{"compound": "tetragonal FeCo2PtAl8", "space_group": "P4/mmm", "system": "at p = 4 GPa", "method": "PET-MAD-S 1.6 (machine-learned potential)", "volume [Å³ per atom]": 15}
{"compound": "tetragonal Ca3TiO5", "space_group": "I4/mcm", "method": "MACE-MPA-0 (machine-learned potential)", "bulk modulus [GPa]": 88}
{"compound": "HfZrO4", "space_group": "Pc", "system": "-0.8% biaxial strain in the (001) plane", "method": "r²SCAN", "volume [Å³ per atom]": 11}
{"compound": "TaAs2", "space_group": "I4/mmm", "experiment": "TaAs2 (C2/m): highest zone-centre phonon 286 cm⁻¹ (by Raman scattering, on a single crystal)", "method": "PBE+D3(BJ)", "remark": "without LO-TO splitting", "highest zone-center phonon [cm⁻¹]": 227}
{"compound": "hexagonal TiWN2", "space_group": "P-6m2", "method": "PET-OMAD-S (machine-learned potential)", "volume [Å³ per atom]": 10}
{"compound": "NbSnS2Se2", "space_group": "P-6m2", "system": "at 6 GPa", "method": "GGA-PBE", "remark": "doubtful", "density of states at the Fermi level [states/eV per atom]": 0.440}
{"compound": "rhombohedral LaLuAl2O6", "space_group": "R32", "system": "+2.4% isotropic strain within the (0001) plane", "method": "r²SCAN", "lattice constant a [Å]": 5.430, "lattice constant c [Å]": 12.72, "density [g/cm³]": 7.113, "mean distance to the nearest neighbour [Å]": 2.009, "shortest distance from O to its first shell of neighbours [Å]": 1.911, "longest distance from O to its first shell of neighbours [Å]": 1.948}
{"compound": "monoclinic GaAlP2", "space_group": "Cm", "method": "GGA-PBEsol", "remark": "without LO-TO splitting", "highest zone-center phonon [cm⁻¹]": 438}
{"compound": "orthorhombic Fe3Co7", "space_group": "Amm2", "method": "GGA-PBEsol", "density of states within about 0.2 eV of the Fermi level [states/eV per atom]": 1.261, "spin polarisation near the Fermi level [%]": -35.27, "largest spin moment on one atom [μB]": 2.331}
{"compound": "tetragonal magnesium sulfate", "space_group": "I-4", "experiment": "MgSO4 (Pnma): volume 11.30 Å³/atom (4 K, diffraction)", "method": "GGA-PBEsol", "volume [Å³ per atom]": 17}
{"compound": "trigonal SiGe", "space_group": "P3m1", "system": "at p = 2 GPa", "experiment": "Si0.5Ge0.5 (diamond-type random alloy, Fd-3m): highest zone-centre phonon 490 cm⁻¹ (film, 300 K, Raman scattering)", "method": "GGA-PBEsol", "remark": "without LO-TO splitting", "highest zone-center phonon [cm⁻¹]": 488}
{"compound": "WMoO6", "space_group": "Cmm2", "system": "+1.5% uniaxial strain along [001]", "method": "GGA-PBEsol", "remark": "doubtful", "electron effective mass [electron masses]": 0.35}
{"compound": "tetragonal Mg6CdSn", "space_group": "P4/mmm", "method": "SevenNet-0 (machine-learned potential)", "remark": "without LO-TO splitting", "highest zone-center phonon [cm⁻¹]": 204}
{"compound": "trigonal InGaAlP3", "space_group": "P3m1", "system": "+1.5% isotropic strain within the (11-20) plane", "method": "GGA-PBEsol", "hole mass (harmonic mean over directions) [m_e]": 0.260, "energy relative to the unstrained cell [meV/atom]": 4.739, "mean in-plane stress, positive in tension [GPa]": 2.335}
{"compound": "orthorhombic CoPt2Ni", "space_group": "Cmmm", "method": "GGA-PBEsol", "remark": "not the ground state", "density of states within about 0.4 eV of the Fermi level [states/eV per atom]": 1.562, "largest spin moment on one atom [μB]": 1.802}
{"compound": "gallium antimonide", "experiment": "band gap 0.67 eV (direct)", "method": "PBE0", "computed band gap [eV]": 1.3}
{"compound": "monoclinic MgCdSn2O4", "space_group": "Pm", "method": "DFT-LDA", "hole mass (harmonic mean over directions) [m_e]": 1.173}
{"compound": "rock-salt lanthanum monotelluride", "method": "GGA-PBE", "density of states within about 0.2 eV of the Fermi level [states/eV per atom]": 0.727, "mean Fermi velocity [10⁵ m/s]": 6.130}
{"compound": "trigonal Zn2TeSe", "space_group": "P3m1", "method": "GGA-PBE", "volume [Å³ per atom]": 27}
{"compound": "Mg3Zn5O8", "space_group": "Pm", "method": "PBEsol+D3", "volume [Å³ per atom]": 12}
{"compound": "trigonal In3PAs2", "space_group": "P3m1", "experiment": "In3PAs2 (alloy, F-43m): band gap 0.7 eV (0 K, transmission edge and photoluminescence)", "method": "PBE0", "computed smallest direct gap [eV]": 1.045}
{"compound": "monoclinic Hf3ZrN4", "space_group": "C2/m", "system": "-1% isotropic strain within the (010) plane", "method": "GGA-PBE", "volume [Å³ per atom]": 12}
{"compound": "rhombohedral Mo2S3Se", "space_group": "R3m", "system": "-3% biaxial (0001) strain at constant perpendicular cell length", "method": "GFN1-xTB (tight binding)", "remark": "doubtful: it relaxed to a cell whose proportions differ from the given one's by over 8%", "energy relative to the unstrained cell [meV/atom]": 19.85, "mean in-plane stress, positive in tension [GPa]": -6.173}
{"compound": "monoclinic Ga6Se5S", "space_group": "Cm", "method": "r2SCAN+D3(BJ)", "formation energy [eV per atom]": -0.7}